DFT-PBE predicts that monoclinic Ti2TaNbN4 (P2/m, monoclinic) (at 8 GPa) has a near-Fermi-level density of states (DOS, window half-width ≈ 0.2 eV) of 0.432 states/eV per atom.
DFT-PBE predicts that trigonal Nb2C (P-3m1, trigonal) (+1.5% shear strain between [11-20] and [0001]) has a near-Fermi-level density of states (DOS, window half-width ≈ 0.2 eV) of 0.455 states/eV per atom, a strain energy of 0.469 meV/atom and a stress in shear of 0.683 GPa.
DFT-PBE gives monoclinic CuZn3O4 (C2/m, monoclinic) a near-Fermi-level density of states (DOS, window half-width ≈ 0.2 eV) of 0.072 states/eV per atom, a near-E_F spin polarization of -2.07 % and a maximum site-projected spin moment of 0.557 μB.
DFT-PBEsol gives Co2Cu3Al3 (P-6m2) (on the lattice of Rh2Cu3Al3) a near-Fermi-level density of states (DOS, window half-width ≈ 0.2 eV) of 0.737 states/eV per atom, a near-E_F spin polarization of -15.71 % and a maximum site-projected spin moment of 0.689 μB.
DFT-PBEsol gives tetragonal AgAl3 (I4/mmm, tetragonal) a near-Fermi-level density of states (DOS, window half-width ≈ 0.2 eV) of 0.329 states/eV per atom, an avg. Fermi velocity v_F of 13.33 10⁵ m/s, an orientationally averaged unscreened plasma frequency of 10.16 eV, a free-carrier plasma energy in the ab plane of 10.33 eV, a bare c-axis plasma frequency ω_p,c of 9.815 eV and an orientation-averaged ρλ product of 6.714 10⁻¹⁶ Ω m².
DFT-PBE predicts that hexagonal Cd2Bi (P6/mmm, hexagonal) (remark: doubtful) has a near-Fermi-level density of states (DOS, window half-width ≈ 0.2 eV) of 0.535 states/eV per atom and an avg. Fermi velocity v_F of 8.569 10⁵ m/s.
DFT-r2SCAN gives Mn2Fe3CoNi4 (P4mm) a near-Fermi-level density of states (DOS, window half-width ≈ 0.2 eV) of 0.614 states/eV per atom, a near-E_F spin polarization of -46.31 % and a maximum site-projected spin moment of 3.548 μB.
DFT-r2SCAN predicts that L10 NiFe (P4/mmm) (at 20 GPa) has a near-Fermi-level density of states (DOS, window half-width ≈ 0.2 eV) of 0.513 states/eV per atom, an avg. Fermi velocity v_F of 5.919 10⁵ m/s, a near-E_F spin polarization of -54.88 % and a maximum site-projected spin moment of 2.989 μB. In the lab, NiFe (alloy, Fm-3m) at ambient pressure shows an ordered moment of 2.6 μB (for Fe, neutron diffuse scattering).
DFT-PBEsol gives tetragonal NiGaZn2 (P4/mmm, tetragonal) (+1% biaxial strain in the (001) plane) a near-Fermi-level density of states (DOS, window half-width ≈ 0.2 eV) of 0.390 states/eV per atom.
DFT-PBEsol gives L12 PdPt3 (+3.6% shear strain between [110] and [001]) a near-Fermi-level density of states (DOS, window half-width ≈ 0.2 eV) of 1.764 states/eV per atom, a strain energy of 5.024 meV/atom and a stress in shear of 3.314 GPa.
DFT-PBE predicts that orthorhombic Fe2CuNi5 (Pmmm, orthorhombic) (remark: doubtful: the average over energy may be far from the value at the Fermi level itself, and can even change the other way) has a near-Fermi-level density of states (DOS, window half-width ≈ 0.2 eV) of 0.742 states/eV per atom.
PW91 gives monoclinic MoGeSi (Cm, monoclinic) a near-Fermi-level density of states (DOS, window half-width ≈ 0.2 eV) of 0.115 states/eV per atom.
PBE+D3(BJ) gives orthorhombic PbSn (F222, orthorhombic) a near-Fermi-level density of states (DOS, window half-width ≈ 0.2 eV) of 0.539 states/eV per atom.
DFT-PBEsol gives an isolated sheet of TiSSe (remark: doubtful) a near-Fermi-level density of states (DOS, window half-width ≈ 0.2 eV) of 0.238 states/eV per atom.
SCAN gives cubic MgIn3 (Pm-3m, cubic) a near-Fermi-level density of states (DOS, window half-width ≈ 0.2 eV) of 0.345 states/eV per atom and an avg. Fermi velocity v_F of 13.55 10⁵ m/s.
DFT-PBEsol gives tetragonal IrO2 (P42/mnm, tetragonal) (-1.5% biaxial strain in the (001) plane) a near-Fermi-level density of states (DOS, window half-width ≈ 0.2 eV) of 0.459 states/eV per atom, a strain energy of 7.639 meV/atom and an average of the two in-plane principal stresses (tension taken as positive) of -7.549 GPa.